Calculated properties

ordered MgGa0.5Al1.5O4 (space group Cm, no. 8) / PBE0@PBE / calculated widest gap in the density of states around EF: 5.856 eV / calculated E_gap (HOMO-LUMO): 5.856 eV
MgO6Zn5 (space group P3m1, no. 156), neutral vacant O site (site 4 of 6), 36-atom cell / PW91 / calculated widest gap in the density of states around EF: 1.304 eV / calculated E_gap (HOMO-LUMO): 1.304 eV
ScAl2N3 (space group P-3m1), neutral N vacancy (next to 1 Al and 4 Sc), 36-atom cell / r2SCAN0 (remark: doubtful) / calculated widest gap in the density of states around EF: 1.857 eV / net spin magnetization integrated over the cell: 0.000 Bohr magnetons / maximum site-projected spin moment: 0.000 Bohr magnetons
cubic O3SrTi, neutral Ti on the Sr site, 40-atom cell / PBE+U / calculated widest gap in the density of states around EF: 1.363 eV / calculated E_gap (HOMO-LUMO): 0.718 eV; vs experiment: undoped O3SrTi (Pm-3m): band gap 3.2 eV (powder, photoelectrochemical photocurrent spectrum)